Calculated properties

[r2SCAN] B2 InPd, ε_biax = +3.6% in the (110) plane: volume = 18.1 Å³ per atom
[HSE06] CuZnHgBS4 (space group I-4): volume = 18.0 Å³ per atom
[PBEsol] In₄Ti₇ (space group R3̄m, rhombohedral): volume = 18.6 Å³ per atom
[SevenNet-l3i5+D3(BJ) (machine-learned potential)] Bi₂SSe₂ (space group R3m, rhombohedral): volume = 27.1 Å³ per atom
[r2SCAN] Sn₂AgNi₂ (space group P3m1, trigonal): volume = 17.0 Å³ per atom
[r2SCAN] CoTi₄Se₈ (space group C2/m, monoclinic): volume = 20.4 Å³ per atom
[PBEsol] Co₃FeSc₂ (space group R3̄m, rhombohedral), ε_biax = +0.8% in the (0001) plane: volume = 13.2 Å³ per atom
[r2SCAN] AgInTe2 (space group Pmc21): volume = 34.0 Å³ per atom [experimental value: AgInTe2 (I-42d): volume 33.02 Å³/atom (diffraction)]
[optB88-vdW] Bi₃InSTe₅ (space group Cm, monoclinic): volume = 35.6 Å³ per atom
[SOGGA] Al₂Pb₂O₅ (space group Immm, orthorhombic): volume = 20.3 Å³ per atom
[r2SCAN] In4GaScSb6 (space group Pmm2): volume = 34.3 Å³ per atom
[HSE06] chalcopyrite MgGeP₂, at 6 gigapascals: volume = 20.4 Å³ per atom
[LDA] Mg₃N₂ (space group P6₃/mmc, hexagonal): volume = 12.4 Å³ per atom
[rVV10] CSe₂ (space group P4₂/mnm, tetragonal): volume = 29.1 Å³ per atom
[r2SCAN] In2Ga3Al3As8 (space group P3m1), P3m1 order with 30% unlike pairs: volume = 24.2 Å³ per atom
[PET-OMat-S (machine-learned potential)] rock-salt TlCl (space group Fm3̄m, cubic), ε_biax = +1% in the (110) plane: volume = 35.1 Å³ per atom [experimental value: unstrained TlCl (Pm-3m): volume 29.68 Å³/atom (diffraction)]